Computed values

crystal & symmetry & case & functional & volume per atom [Å³/atom] & measured \\
\hline
Cu & Fm-3m & - & DFT-r2SCAN & 11 & volume = 11.81 Å³/atom (diffraction) \\
AgHg2GaS4 & No. 121 & - & vdW-DF-cx & 23 & - \\
V3GaN & No. 63 & - & DFT-r2SCAN & 12 & - \\
Hf3MoZn2 & No. 65 & - & DFT-r2SCAN & 18 & - \\
CdMnSnO4 & No. 91 & - & r2SCAN+U & 13 & - \\
LaRhTeO6 & No. 163 & - & DFT-r2SCAN & 14 & - \\
ZnInAsTe & No. 24 & - & DFT-r2SCAN & 29 & - \\
trimolybdenum silicide & No. 133 & - & DFT-r2SCAN & 15 & Mo3Si (Pm-3n): volume = 14.64 Å³/atom (diffraction) \\
Ba3Mn2TiO9 & No. 166 & - & r2SCAN+U & 13 & - \\
Y2Zn3 & No. 71 & - & DFT-r2SCAN & 21 & - \\
Tl4SiS4 & No. 9 & - & r2SCAN+rVV10 & 27 & - \\
TiNi6Ga & P4/mmm & - & DFT-r2SCAN & 11 & - \\
strontium thioaluminate & No. 166 & - & r2SCAN+rVV10 & 23 & - \\
Sr2AlNbO6 & Fm-3m & no spin & DFT-r2SCAN & 12 & - \\